Simulation summary

PbO2 (I41/amd) (-1.5% biaxial strain in the (100) plane) was studied in r2SCAN meta-GGA, where its c equals 10.59 Å, its density equals 8.428 g/cc, its avg. NN distance r_NN equals 2.145 Å, its d_min(Pb–first shell) equals 2.145 Å, its maximum first-shell Pb–neighbour separation r_max equals 2.187 Å and its relative change in the (100) interplanar spacing equals 1.137 %. Experiment gives unstrained PbO2 (plattnerite (tetragonal, C4), P42/mnm) a density of 9.643 g/cm³.

MgCN2 (R-3m) (+3% uniaxial strain along [0001]) was studied in r2SCAN meta-GGA, where its cell parameter a equals 3.231 Å, its c equals 14.55 Å, its density equals 2.437 g/cc, its avg. NN distance r_NN equals 1.477 Å, its d_min(N–first shell) equals 1.230 Å and its maximum first-shell N–neighbour separation r_max equals 1.230 Å. As measured, unstrained MgCN2 (R-3m) has a = 3.273, c = 14.128 Å (powder X-ray diffraction).

Within HSE06 hybrid DFT, Nb3CoAl3Si2 (P-62m, hexagonal) is found to have a formation energy from the elements of -0.50 eV atom⁻¹.

alpha′-Ag3In (Pm-3m, cubic) was studied in PBEsol+SOC, where its V/N equals 17.7 Å³ per atom. As measured, it has a volume of 17.79 Å³/atom (diffraction).

Within AM05, ordered Ga0.75Al0.25As (Amm2, orthorhombic) is found to have a calculated E_g of 0.67 eV. Experiment gives Ga0.75Al0.25As (alloy, F-43m) a band gap of 1.81 eV (film, 300 K, direct, reflectivity).

HfZrCo2As2 (P-4m2, tetragonal) was studied in HSE06 hybrid DFT, where its density equals 9.327 g/cc, its avg. NN distance r_NN equals 2.495 Å, its cell parameter a equals 4.075 Å, its c equals 5.763 Å and its average of the 8 shortest interatomic distances from the Co site equals 2.495 Å.

K3TaSeTe3 (R3m) (+1.6% uniaxial strain along [1-100]) was studied in HSE06 hybrid DFT, where its cell parameter a equals 12.39 Å, its c equals 7.096 Å, its density equals 4.079 g/cc, its avg. NN distance r_NN equals 2.809 Å, its d_min(K–first shell) equals 3.268 Å and its maximum first-shell K–neighbour separation r_max equals 3.698 Å.

CoSi (cobalt monosilicide) (P6_3/mmc, hexagonal) was studied in DFT-LDA, where its density of states within about 0.2 eV of the Fermi energy equals 0.470 states/eV per atom, its mean magnitude of the group velocity on the Fermi surface equals 5.610 10⁵ m/s and its ΔE (vs. P213 phase) equals 265.5 meV atom⁻¹.

Within rVV10, AlGeTe3 (P-31m, trigonal) (remark: doubtful) is found to have a hole effective mass m_h* harmonically averaged over directions of 0.542 m_e.

Within HSE06 hybrid DFT, Ni2Si (dinickel silicide) (Fm-3m, cubic) (remark: doubtful: it includes the strain energy of another functional's geometry) is found to have a formation energy from the elements of -0.38 eV atom⁻¹. In the lab, Ni2Si (orthorhombic, Pnma) shows a formation enthalpy of -34.1 kcal/mol (298 K).

YSc2Ga3N6 (P-3m1, trigonal) was studied in WC, where its electron effective mass m* equals 0.27 m_e.

InAlPAs (R3m) (at 3 GPa) was studied in DFT (PBEsol), where its calculated E_g equals 1.29 eV.

Within r2SCAN+D3(BJ)-ATM, ScZn2 (Cmmm) is found to have a V/N of 16.8 Å³ per atom.

Within HISS, NaRuF6 (R-3, rhombohedral) (remark: doubtful: it relaxed to a cell whose proportions differ from the given one's by over 8%) is found to have a c33 of 15.94 GPa, a c44 of 7.80 GPa, a maximum local spin moment of 1.962 Bohr magnetons, a Poisson's ratio (Hill) of 0.026, an isotropic aggregate V_P of 2.101 km s⁻¹ and a S-wave velocity of the polycrystalline material of 1.466 km s⁻¹.

Ra2Cu4AsP3 (Amm2) was studied in r2SCAN+rVV10, where its density of states within about 0.2 eV of the Fermi energy equals 0.521 states/eV per atom.

Ga2NP (Pmn21) was studied in HSE06 hybrid DFT, where its calculated direct band gap equals 0.349 eV.